DFT results

| compound | space group | case | expt. | functional | remark | result |
|---|---|---|---|---|---|---|
| Ca2Th2C3 | I213 | - | - | r²SCAN | - | magnetic moment per atom 0.0 μ_B/atom |
| KTaSe3 | P63/mmc | (11-20) surface | - | r²SCAN+rVV10 | - | surface energy σ 0.3 J m-2 |
| ZnCu | P-6m2 | - | - | r²SCAN+rVV10 | - | signed spin polarisation of the current (majority +, minority −) 0.00 %; v_F (rms) 11.62 10⁵ m/s; minimum directional plasma frequency 8.74 eV; resistivity–MFP product 7.4 10⁻¹⁶ Ω m²; resistivity times electron mean free path along the axis where the product is smallest 7.3 10⁻¹⁶ Ω m²; ρ × λ (worst-case axis) 7.6 10⁻¹⁶ Ω m² |
| rutile RhO2 | - | - | formation enthalpy = -244.9 kJ/mol, or -0.8462 eV/atom (powder, 298.15 K, solid-state EMF cell) | r²SCAN | - | E_f -1.0 eV/atom |
| CdMg4S5(001) surface | I4/m | - | - | r²SCAN | - | surface energy σ 0.5 J m-2 |
| CrB-type YGe(010) surface | - | - | - | r²SCAN | - | surface energy σ 1.0 J m-2 |
| V3KSi2O9 | P6_3/mmc | temperature: 300 | - | r²SCAN+U | - | 4-phonon to total scattering rate ratio τ_4ph⁻¹/τ_tot⁻¹ for heat-carrying modes (phonon BTE, r2SCAN+U, 300 K) 3.5 %; Λ_50 (r2SCAN+U phonon BTE, 300 K) 46.4 nm |
| Ca2ScTaO6 | P-1 | - | - | r²SCAN | without LO-TO splitting | highest Γ-point phonon frequency 835 1/cm |
| MoIr2O6 | P4_2/mnm | - | - | Meep, on r²SCAN+U | - | extinction ratio of the wire grid at 365 nm 13.1 dB; WGP transmittance at 365 nm 75 % |
| Li4Pd3Pt | P-6m2 | spin-orbit: if heavy | - | the bands' velocities (r²SCAN, with PBEsol's spin-orbit correction) | - | ħω_p (r2SCAN, incl. any SOC correction) 6.19 eV |
| Mg2LaLi | F-43m | - | - | a learned potential, quasi-harmonic to first order, on a structure that the potential relaxed and DFT didn't | - | average linear thermal expansion coefficient at 300 K (machine-learning potential) 21.5 ppm/°C; mean Grüneisen constant at 300 K using a machine-learned force field 1.29; (∂P/∂T)_V at 300 K from a machine-learned interatomic potential 1.97 MPa/K; lattice thermal expansion coefficient (1/a)(da/dT) at 300 K with an ML potential 21.5 ppm/°C; MLIP-predicted axial thermal expansion coefficient α_b at 300 K 21.5 ppm/°C; thermal expansion coefficient along the c axis at 300 K from a machine-learned potential 21.5 ppm/°C |
| CrPdLiO4 | Imma | - | - | r²SCAN+U | - | K_0 65 GPa |